Simulation summary

| Crystal | Symmetry | System | Method | Calculated energy band gap [eV] | lab value |
|---|---|---|---|---|---|
| BaAuGa2 | Cmcm | (001) surface, 10.8 Å film | DFT-HSE06 | 0.00 | - |
| ZrSnS4 | Cm, #8 | nanosheet, layer count 1 | HSE06+D3 | 1.20 | - |
| Zr4VCN4 | I4mm | (110) surface, 4.5 Å film | DFT-HSE06 | 0.00 | - |
| FePt5Zn4 | P4/mmm, #123 | - | BEEF-vdW | 0.00 | - |
| BeZn2S3 | Imm2 | (010) surface, 21.9 Å film | DFT-HSE06 | 4.03 | - |
| delafossite ScCuO2 | R-3m, #166 | (11-20) surface plane, 4.8 Å thick film | DFT-HSE06 | 3.30 | bulk ScCuO2 (3-layer polytype, R-3m): optical gap 3.88 eV (powder, UV-vis absorption spectra) |
| CuBO2 | I-42d | (110) surface, 12.2 Å film | HISS | 3.96 | - |
| ZrTaCo2Ni2 | Imm2 | - | DFT (LDA) | 0.00 | - |
| WSnS4 | Pmmn | sheet, 4 layers | vdW-DF3-opt1 | 0.00 | - |
| TaNbNi2Al4 | Cm, #8 | (010) surface plane, 9.4 Å thick film | DFT-HSE06 | 0.00 | - |
| TiAl6 | C2/m, #12 | (100) surface plane, 4.7 Å thick film | HSEsol | 0.00 | - |
| TaMoW2Se8 | Pmm2, #25 | - | r²SCAN+rVV10 | 0.00 | - |
| C40 VSi2 | P6422, #181 | - | optB86b-vdW | 0.00 | band gap 0 eV (a metal, no gap) |
| Mg4TeS3 | Cm | - | DFT-HSE06 | 2.81 | - |
| InAlP2 | I-42d, #122 | - | DFT-HSE06 | 2.37 | Al0.5In0.5P (alloy, F-43m): smallest direct gap 2.69 eV (film, 5 K) |
| Al4AsPSb2 | C2, #5 | - | DSH | 1.83 | - |
| Cs4ZnCdSb2H2 | Pm, #6 | - | AM05 | 1.43 | - |
| CsRb2Au3SbAs | Cm, #8 | - | DFT-HSE06 | 1.64 | - |
| MnAl4 | I4/m, #87 | (110) surface plane, 8.8 Å thick film | DFT-PBEsol | 0.00 | - |
| Co2ZnSn4 | R-3m, #166 | (10-11) surface plane, 10.8 Å thick film | r²SCAN+rVV10 | 0.00 | - |
| IrRhIn2 | Fm-3m, #225 | (110) surface plane, 9.1 Å thick film | DFT-PBEsol | 0.00 | - |
| Ca4IrCu | C2/c, #15 | - | LDA (VWN) | 0.00 | - |
| Li8SnGeO8 | Amm2, #38 | - | DFT-PBEsol | 3.21 | - |
| Sn4Pb3GeSe2Te6 | Pm, #6 | - | DFT-r2SCAN | 0.38 | - |
| FeIr2Ga4 | C2/m, #12 | - | DFT-HSE06 | 0.00 | - |
| Pt2Pd10AsP | I4/mmm, #139 | - | DFT-r2SCAN | 0.00 | - |
| In2Ga2As3Sb | Cm, #8 | (010) surface plane, 10.6 Å thick film | DFT-PBEsol | 0.58 | - |
| SrMgAg2In2 | P-3m1, #164 | - | DFT-HSE06 | 0.00 | - |
| V3Mo2 | R-3m, #166 | (11-20) surface plane, 8.5 Å thick film | DFT-HSE06 | 0.00 | - |
| GeTe | Pnma, #62 | - | DFT-HSE06 | 0.49 | GeTe (distorted rock salt, R3m): band gap 0.6 eV |
| CoFe | Pm-3m, #221 | (110) surface plane, 5.9 Å thick film | DFT (LDA) | 0.00 | bulk CoFe (phase not stated): band gap 0 eV (metallic, no gap) |
| SrSnF6 | Fm-3m, #225 | (001) surface plane, 17.5 Å thick film | SCAN+rVV10 | 5.90 | - |